Q: What does r²SCAN give for fergusonite TaLuO₄ (C2/c, monoclinic)?
A: The total (electronic + ionic) dielectric constant is 19.2.
Experiment gives TaLuO4 (M'-type fergusonite, P2/a, P2/c) a static permittivity of 16.2 (ceramic, 300 K, infrared reflectivity fit).

Q: What does r²SCAN+rVV10 give for colquiriite AlCaLiF₆?
A: The total (electronic + ionic) dielectric constant is 6.1.

Task: estimate the r²SCAN+rVV10 result for TaO2(ClO2) (P21).
Answer: total (electronic + ionic) dielectric constant 27.9

Q: What does r²SCAN give for CsGaF4 (P4/mmm)?
A: The total (electronic + ionic) dielectric constant is 7.8.

Task: estimate the r²SCAN result for CuLiCN₂ (Cmme, orthorhombic).
Answer: total (electronic + ionic) dielectric constant 6.4

Q: What does r²SCAN give for MoCaN₂ (P6₃/mmc, hexagonal)?
A: The total (electronic + ionic) dielectric constant is 16.8.

Q: What does r²SCAN give for AlO₂H (Pmn2₁, orthorhombic)?
A: The total (electronic + ionic) dielectric constant is 9.4.

Task: estimate the r²SCAN+D4 result for BiSeCl (C2/m, monoclinic).
Answer: total (electronic + ionic) dielectric constant 28.5

Q: What does r²SCAN+rVV10 give for HgLi₂SBr₂ (Cmc2₁, orthorhombic)?
A: The total (electronic + ionic) dielectric constant is 7.1.

Q: What does r²SCAN give for Cu₃PSe₃S (Pmn2₁, orthorhombic)?
A: The total (electronic + ionic) dielectric constant is 12.3.

Q: What does r²SCAN+rVV10 give for hexagonal CdCsBr₃?
A: The total (electronic + ionic) dielectric constant is 8.1.

Task: estimate the r²SCAN result for Rb2NaScF6 (Fm-3m).
Answer: total (electronic + ionic) dielectric constant 7.2

Q: What does r²SCAN+D4 give for ScSeI (Pmmn, orthorhombic)?
A: The total (electronic + ionic) dielectric constant is 12.5.

Q: What does r²SCAN+rVV10 give for AlLiSiSe₄ (I222, orthorhombic)?
A: The total (electronic + ionic) dielectric constant is 6.7.

Task: estimate the r²SCAN+rVV10 result for ZnBaB₂O₅ (C2, monoclinic).
Answer: total (electronic + ionic) dielectric constant 7.3

Q: What does r²SCAN give for tarapacaite (CrK₂O₄)?
A: The total (electronic + ionic) dielectric constant is 7.1.
As measured, CrK2O4 (Pnma) has a static permittivity of 7.3 (298 K, at 60 MHz).

Task: estimate the r²SCAN result for Be₂SiO₄ (R3̄, rhombohedral).
Answer: total (electronic + ionic) dielectric constant 5.9
Experiment gives it a static permittivity of 6.21 (phenakite).

Task: estimate the r²SCAN result for Ag2PbBr4 (C2/m).
Answer: total (electronic + ionic) dielectric constant 19.3

Q: What does r²SCAN+rVV10 give for TlRbP₂Se₆ (Imm2, orthorhombic)?
A: The total (electronic + ionic) dielectric constant is 14.6.

Q: What does r²SCAN+rVV10 give for Rb₂TeI₂Cl₄ (C2/m, monoclinic)?
A: The total (electronic + ionic) dielectric constant is 9.5.

Task: estimate the r²SCAN+rVV10 result for LuOBr (P4/nmm, tetragonal).
Answer: total (electronic + ionic) dielectric constant 13.6

Task: estimate the r²SCAN+rVV10 result for LaBr₄O₄Cl (P1, triclinic).
Answer: total (electronic + ionic) dielectric constant 11.0

Task: estimate the r²SCAN result for AlBeLiF₆ (P1, triclinic).
Answer: total (electronic + ionic) dielectric constant 3.9

Task: estimate the r²SCAN+rVV10 result for elpasolite ScNaCs₂Cl₆.
Answer: total (electronic + ionic) dielectric constant 6.7

Q: What does r²SCAN give for LuSbO4 (P2/c)?
A: The total (electronic + ionic) dielectric constant is 14.1.

Q: What does r²SCAN give for TiAgTlTe₃ (P2₁/m, monoclinic)?
A: The total (electronic + ionic) dielectric constant is 43.1.

Task: estimate the r²SCAN+rVV10 result for TiPdS₂ (P3m1, trigonal).
Answer: total (electronic + ionic) dielectric constant 115.7

Q: What does r²SCAN+rVV10 give for CsN₃ (C2/m, monoclinic)?
A: The total (electronic + ionic) dielectric constant is 6.0.

Task: estimate the r²SCAN result for VSrRbO₄ (Cmcm, orthorhombic).
Answer: total (electronic + ionic) dielectric constant 9.5

Task: estimate the r²SCAN+rVV10 result for Ba₂O₃H₃I (P6̄2m, hexagonal).
Answer: total (electronic + ionic) dielectric constant 10.8

Task: estimate the r²SCAN+rVV10 result for LiZnP (P63mc).
Answer: total (electronic + ionic) dielectric constant 18.2
As measured, LiZnP (zincblende, F-43m) has a static permittivity of 9.6.

Q: What does DFT-LDA give for BaP₂O₅F₂ (C2, monoclinic)?
A: The total (electronic + ionic) dielectric constant is 7.9.